Simulation summary

[PET-OMAD-S (machine-learned potential)] Sc₃InN₄ (space group #123): average volume per atom = 11.5 Å^3/atom
[PET-OMat-S (machine-learned potential)] RbGeCl3 (space group P21/m): average volume per atom = 34.3 Å^3/atom [lab value: volume 30.86 Å³/atom (diffraction)]
[PBE] GaAlP2 (space group P-4m2): average volume per atom = 20.9 Å^3/atom
[PBEsol] MgCdSe₂ (space group #31): average volume per atom = 27.2 Å^3/atom
[PBEsol] MgZnO₂ (space group #123): average volume per atom = 9.6 Å^3/atom
[r2SCAN] MgZn3O4 (space group Pm): average volume per atom = 11.8 Å^3/atom
[PET-OMAD-S+D3(BJ) (machine-learned potential)] InGaSe₂ (space group #160): average volume per atom = 25.0 Å^3/atom
[PBE] awaruite (Ni₃Fe): average volume per atom = 11.1 Å^3/atom [lab value: volume 11.14 Å³/atom (diffraction)]
[PBE] RuOs (space group C2/m): average volume per atom = 14.0 Å^3/atom
[PBE+D3(BJ)] BiSbTe₃ (space group #10): average volume per atom = 32.6 Å^3/atom
[PET-OMAD-S (machine-learned potential)] CdZn₄Se₅ (space group #8): average volume per atom = 23.5 Å^3/atom
[PET-OMat-S (machine-learned potential)] Na₃LiBr₄ (space group #215): average volume per atom = 33.3 Å^3/atom
[PET-OMAD-S (machine-learned potential)] SrHg (space group #221): average volume per atom = 30.0 Å^3/atom [lab value: volume 30.16 Å³/atom (diffraction)]
[PBE] bcc Fe (space group Im-3m): average volume per atom = 11.3 Å^3/atom [lab value: volume 11.78 Å³/atom (298 K, diffraction)]
[PBEsol] Co3Al4 (space group C2/m): average volume per atom = 13.8 Å^3/atom
[PBEsol] Mg₂SnGeO₆ (space group #8): average volume per atom = 11.9 Å^3/atom